* LiAuS (Fddd): DFT-PBE lattice constant a 9.022 Å, lattice constant b 9.146 Å, lattice constant c 11.32 Å, density 6.709 g/cm³, mean distance to the nearest neighbour 2.410 Å [experiment: a = 8.925, b = 8.969, c = 11.206 Å (153 K, diffraction, on the paper's own axes)]
* Fe₂ZrSi₂ (I4/mmm): DFT-PBEsol lattice constant a 3.807 Å, lattice constant c 9.317 Å, density 6.371 g/cm³, mean distance to the nearest neighbour 2.366 Å, shortest distance from Fe to its first shell of neighbours 2.222 Å, longest distance from Fe to its first shell of neighbours 2.222 Å
* NaLiMn₃O₇ (Fmmm): PBE+U lattice constant a 5.629 Å, lattice constant b 11.11 Å, lattice constant c 16.09 Å
* Sc₂PbZrO₆ (Pmn2₁), uniaxial [100] strain of +1.5%: DFT-PBE lattice constant a 8.104 Å, lattice constant b 5.810 Å, lattice constant c 5.489 Å, density 6.223 g/cm³, mean distance to the nearest neighbour 2.133 Å, shortest distance from O to its first shell of neighbours 2.064 Å
* α-cesium lead chloride: DFT-PBE lattice constant a 5.725 Å, density 3.950 g/cm³, mean distance to the nearest neighbour 3.100 Å, shortest distance from Cs to its first shell of neighbours 4.049 Å, longest distance from Cs to its first shell of neighbours 4.049 Å [experiment: a = 5.599 Å (cubic perovskite, above 47 C), density = 4.168 g/cm³ (cubic perovskite, 323 K, X-ray density)]
* ScAlGa2N4 (R3m): DFT-PBE lattice constant a 3.044 Å, lattice constant c 29.59 Å, density 5.613 g/cm³, mean distance to the nearest neighbour 2.127 Å, shortest distance from Al to its first shell of neighbours 2.091 Å, longest distance from Al to its first shell of neighbours 2.095 Å
* ZrTiSiGe (Pm): DFT (LDA) lattice constant a 5.151 Å, lattice constant b 3.713 Å, lattice constant c 6.742 Å, density 6.177 g/cm³, mean distance to the nearest neighbour 2.556 Å, β of the conventional cell 90.91 °
* HfZrV2S8 (P2/m), spins ferromagnetic: PBE+D3(BJ) lattice constant a 5.929 Å, lattice constant b 3.412 Å, lattice constant c 11.14 Å, density 4.628 g/cm³, mean distance to the nearest neighbour 2.412 Å, β of the conventional cell 90.19 °
* RbOH (P21/m), +1.6% biaxial strain in the (001) plane: DFT-PBE lattice constant a 4.291 Å, lattice constant b 4.311 Å, lattice constant c 6.179 Å, density 3.061 g/cm³, mean distance to the nearest neighbour 1.582 Å, shortest distance from O to its first shell of neighbours 0.973 Å [experiment: unstrained RbOH (P21/m): density = 3.203 g/cm³ (284 K)]
* TiNbVN₃ (Imm2): DFT (r2SCAN) lattice constant a 2.995 Å, lattice constant b 4.261 Å, lattice constant c 9.110 Å, density 6.676 g/cm³, mean distance to the nearest neighbour 2.090 Å, shortest distance from Ti to its first shell of neighbours 2.046 Å
* GeSi₁₃ (R3m): DFT-PBEsol lattice constant a 3.852 Å, lattice constant c 66.01 Å, density 2.571 g/cm³, mean distance to the nearest neighbour 2.353 Å, shortest distance from Ge to its first shell of neighbours 2.373 Å, longest distance from Ge to its first shell of neighbours 2.399 Å
* AlB3N4 (Pm), +1% uniaxial strain along [100]: rev-vdW-DF2 lattice constant a 4.516 Å, lattice constant b 2.628 Å, lattice constant c 5.224 Å, density 3.125 g/cm³, mean distance to the nearest neighbour 1.546 Å, shortest distance from Al to its first shell of neighbours 1.822 Å
* Fe₅Ni₃ (Cmmm), -2.4% biaxial strain parallel to (100): DFT (LDA) lattice constant a 4.885 Å, lattice constant b 13.63 Å, lattice constant c 2.346 Å, density 9.681 g/cm³, mean distance to the nearest neighbour 2.346 Å, shortest distance from Fe to its first shell of neighbours 2.346 Å
* WMo2 (Fmmm): DFT-PBE lattice constant a 3.169 Å, lattice constant b 4.481 Å, lattice constant c 13.46 Å, density 13.06 g/cm³, mean distance to the nearest neighbour 2.742 Å
* La₂ZrTiO₇ (Cmc2₁), uniaxial [100] strain of -1%: DFT-PBEsol lattice constant a 3.949 Å, lattice constant b 26.83 Å, lattice constant c 5.603 Å, density 5.917 g/cm³, mean distance to the nearest neighbour 2.029 Å, shortest distance from Ti to its first shell of neighbours 1.759 Å
* Heusler FeCo₂In, uniaxial [111] strain of -2%: DFT-PBEsol lattice constant a 5.865 Å, density 9.502 g/cm³, mean distance to the nearest neighbour 2.487 Å, shortest distance from In to its first shell of neighbours 2.516 Å, longest distance from In to its first shell of neighbours 2.548 Å, mean transverse strain 0.546 % [experiment: unstrained FeCo2In (Fm-3m): a = 5.716 Å (diffraction)]
* WMoO6 (Pmn21), +2% biaxial strain in the (010) plane: r²SCAN+rVV10 lattice constant a 3.795 Å, lattice constant b 13.41 Å, lattice constant c 3.909 Å, density 6.275 g/cm³, mean distance to the nearest neighbour 1.780 Å, shortest distance from O to its first shell of neighbours 1.674 Å
* CdIn₂SiO₆ (P4/mmm), P = 16 GPa: DFT-PBE (remark: doubtful) lattice constant a 3.818 Å, shortest distance from O to its first shell of neighbours 1.649 Å, longest distance from O to its first shell of neighbours 1.909 Å
* DyMn₆Ge₆ (P6/mmm): DFT-PBE lattice constant a 5.187 Å, lattice constant c 8.128 Å [experiment: a = 5.228, c = 8.163 Å]
* W₃MoSe₆Te₂ (Pmm2): PBE+D3(BJ) lattice constant a 3.337 Å, lattice constant b 13.09 Å, lattice constant c 5.769 Å, density 9.072 g/cm³, mean distance to the nearest neighbour 2.565 Å
* Y₃BiO₄Se₂ (Amm2), -1% biaxial strain parallel to (010): DFT (r2SCAN) lattice constant a 5.370 Å, lattice constant b 5.458 Å, lattice constant c 11.98 Å, density 6.596 g/cm³, mean distance to the nearest neighbour 2.424 Å, shortest distance from Y to its first shell of neighbours 2.221 Å
* WMoGeSi₃ (P4mm): DFT (LDA) lattice constant a 3.206 Å, lattice constant c 7.873 Å, density 8.963 g/cm³, mean distance to the nearest neighbour 2.584 Å
* Li₂NbBiO₆ (R3), uniaxial [0001] strain of -1%: DFT (LDA) lattice constant a 5.299 Å, lattice constant c 13.83 Å, density 6.099 g/cm³, mean distance to the nearest neighbour 1.998 Å, shortest distance from Li to its first shell of neighbours 2.072 Å, longest distance from Li to its first shell of neighbours 2.252 Å
* zinc sulfide (P3m1), uniaxial [0001] strain of -1.2%: DFT-PBEsol lattice constant a 3.800 Å, lattice constant c 30.58 Å, density 4.233 g/cm³, mean distance to the nearest neighbour 2.310 Å, shortest distance from Zn to its first shell of neighbours 2.309 Å, longest distance from Zn to its first shell of neighbours 2.319 Å [experiment: unstrained ZnS (α (hexagonal), P63mc): density = 4.09 g/cm³ (theoretical density)]